First-principles data

With PBEsol, we obtain for AgMnAuAsTe4 [I-4] a cell volume per atom of 30.3 Å³ per atom.
Calculations on Cu2HgTiS4 [I-42m] (+0.75% uniaxial strain along [100]) with PBEsol yield a cell volume per atom of 19.7 Å³ per atom.
With PBEsol, we obtain for Al2PSb [I-42d] (-1.6% uniaxial strain along [100]) a cell volume per atom of 24.3 Å³ per atom.
Calculations on Mn₂S₃ (manganese(III) sulfide) [R-3c] (-1.5% biaxial strain in the (0001) plane) with MACE-MPA-0 (machine-learned potential) yield a cell volume per atom of 15.8 Å³ per atom.
Calculations on OsBaF₆ [R-3m] (at 2.5 GPa) with HSE06 yield a cell volume per atom of 14.5 Å³ per atom.
Calculations on Ca₃GeO [Imma] (+1.5% uniaxial strain along [010]) with HSE06 yield a cell volume per atom of 21.2 Å³ per atom. When unstrained Ca3GeO (Pm-3m) is measured, the volume is 21.14 Å³/atom (diffraction).
Calculations on Ga₆Mn₂Gd₃Lu [C2/m] with PBE+U yield a cell volume per atom of 20.1 Å³ per atom.
With EAM (force field), we obtain for Al₆AgNiPt₂ [P3m1] a cell volume per atom of 16.8 Å³ per atom.
Calculations on MgSc2SnO6 [P-6m2] with PBEsol yield a cell volume per atom of 11.9 Å³ per atom.
With r2SCAN, we obtain for Mo3Sb [Pm-3n] (+2% biaxial strain in the (001) plane) a cell volume per atom of 17.0 Å³ per atom.
Calculations on AlY₃O₆ [R3] (at 9 GPa) with r2SCAN yield a cell volume per atom of 11.9 Å³ per atom.
With PBEsol, we obtain for Pd₂Nb [Immm] (at 12 GPa) a cell volume per atom of 14.5 Å³ per atom.
With PBEsol, we obtain for Pd₃CoFe₄ [P4/mmm] a cell volume per atom of 12.7 Å³ per atom.
Calculations on Tl₃Co₂Mn [P4/mmm] with HSEsol (remark: doubtful) yield a cell volume per atom of 19.7 Å³ per atom.
With PBEsol, we obtain for Pd₉Fe₂Mg [I4/mmm] (I4/mmm order with 67% unlike pairs) a cell volume per atom of 14.3 Å³ per atom.
Calculations on inverse perovskite InTi₃N (+1.2% biaxial strain in the (111) plane) with PBEsol yield a cell volume per atom of 14.5 Å³ per atom.
Calculations on Ni₇Zr [P-6m2] with PET-OMat-S (machine-learned potential) yield a cell volume per atom of 11.9 Å³ per atom.
With r2SCAN, we obtain for VTi₄C₂N₃ [R3m] a cell volume per atom of 9.6 Å³ per atom.
With PET-OMAD-S (machine-learned potential), we obtain for PdTe (palladium monotelluride) [F-43m] a cell volume per atom of 26.6 Å³ per atom. In the lab, PdTe (P63/mmc) shows a volume of 21.17 Å³/atom (diffraction).
With SevenNet-l3i5+D3(BJ) (machine-learned potential), we obtain for AlInCaSe₄ [I-4] (-2% biaxial strain in the (100) plane) a cell volume per atom of 27.1 Å³ per atom.
Calculations on Y₄C₃ [I-43d] (at 1.5 GPa) with PBEsol yield a cell volume per atom of 16.5 Å³ per atom.
Calculations on bcc tungsten with PBEsol yield a cell volume per atom of 15.7 Å³ per atom. As measured, it has a volume of 15.85 Å³/atom (diffraction).
With r2SCAN, we obtain for Al₃In₄NAs₆ [R3m] a cell volume per atom of 24.1 Å³ per atom.
With PBEsol, we obtain for Al₄CuRu₂ [R-3m] a cell volume per atom of 14.1 Å³ per atom.